Simulation summary

compound & space group & system & method & result & measured \\
\hline
MnO5Pb4 & P21/m & - & r2SCAN+U & formation enthalpy -1.4 eV/atom & - \\
ErPd2Si & Pnma & - & DFT-r2SCAN & negative of the reaction energy for O2 uptake 10.80 eV per molecule; O2 uptake by weight in the first reaction step 1.0 % & - \\
Cd2Rb5Tl11 & Amm2 & - & DFT-r2SCAN & calculated VBM–CBM gap 0.0 eV & - \\
LiMgPtSn & F-43m & - & DFT-PBE & average volume per atom 17 Å^3/atom & volume = 16.36 Å³/atom (diffraction) \\
F2H2Na2O10S3 & P21212 & - & the Bethe-Salpeter equation (on r2SCAN's bands) & Bethe-Salpeter binding energy Eb of the first singlet exciton 2.253 eV; energy difference ΔE between the first non-dark singlet state and the lowest singlet state 1190 meV; singlet–triplet energy gap ΔEST 247.4 meV & - \\
AlBr6KPd & P-1 & - & r2SCAN+rVV10 & average volume per atom 33 Å^3/atom & - \\
Au2F6Th & Ibam & - & DFT-HSE06 & calculated Eg^dir 2.24 eV & - \\
LaEuIn4 & P63/mmc & - & DFT-r2SCAN & formation enthalpy -0.6 eV/atom & - \\
CrSi2 & P6422 & - & DFT-PBE & formation enthalpy -0.4 eV/atom & formation enthalpy = -100.5 kJ/mol (hexagonal, 298 K) \\
GeIrV & F-43m & - & DFT-r2SCAN & average volume per atom 16 Å^3/atom & - \\
PbYb2Zn & Fm-3m & non-spin-polarized & DFT-r2SCAN & average volume per atom 26 Å^3/atom & - \\
Al3FeO6 & R3 & - & DFT-HSE06 & net magnetization 0.0 μ_B/atom & - \\